| Crystal | Symmetry | System | Method | Remark | Formation enthalpy [eV atom⁻¹] | observed |
|---|---|---|---|---|---|---|
| Sc-Co-Ga compound ScCo2Ga2 | I4/mmm | - | DFT-r2SCAN | - | -0.28 | - |
| LiNaNb2Se6 (lithium sodium niobium selenide) | Amm2 | - | PET-OMat-S (machine-learned potential) | - | -0.69 | - |
| HfTiN | P2/m | - | DFT-PBEsol | - | -1.41 | - |
| IrGe (iridium germanide) | Pnma | - | optB86b-vdW | - | -0.30 | formation enthalpy = -66.21 kJ/mol (direct synthesis calorimetry) |
| ZrTaNbN (zirconium tantalum niobium nitride) | P2_1/m | 2:2 superlattice | BEEF-vdW | doubtful: it includes the strain energy of another functional's geometry | -0.81 | - |
| Nb-Al-Pt compound Nb2Al3Pt3 | Pmmn | 2:2 superlattice | DFT-PBEsol | - | -0.57 | - |
| Ta2RhAuCo2Cd2 | P-4m2 | 1 + 1 superlattice | WC | - | -0.01 | - |
| NaSrSb (sodium strontium antimonide) | F-43m | - | DFT-HSE06 | - | -0.90 | - |
| Ti-Ga-Ru-Ir compound TiGaRuIr | R-3m | 4:4 superlattice | DFT-r2SCAN | - | -0.75 | - |
| CsRbAg2Cd2Se4 | P-4m2 | 2 + 2 superlattice | MS-PBEl | doubtful: it includes the strain energy of another functional's geometry | -0.68 | - |
| Ir3PtCoNi | Pm | 1 + 1 superlattice | PET-OMat-S (machine-learned potential) | - | 0.08 | - |
| TiWSi2O8 | Imm2 | 1 + 1 superlattice | DFT-PBEsol | - | -2.56 | - |
| Mg3Cd3SeSTe4 | Cm | 1:1 superlattice | DFT-r2SCAN | - | -0.92 | - |
| Zr4S4Se3Te | P3m1 | - | rev-vdW-DF2 | - | -1.47 | - |
| Ti-Ga-Cu-Zn compound Ti4GaCuZn6 | P2/c | 2:2 superlattice | DFT-HSE06 | - | -0.26 | - |
| BaSrFeRuO6 | R-3m | 2:2 superlattice | DFT-r2SCAN | - | -2.19 | - |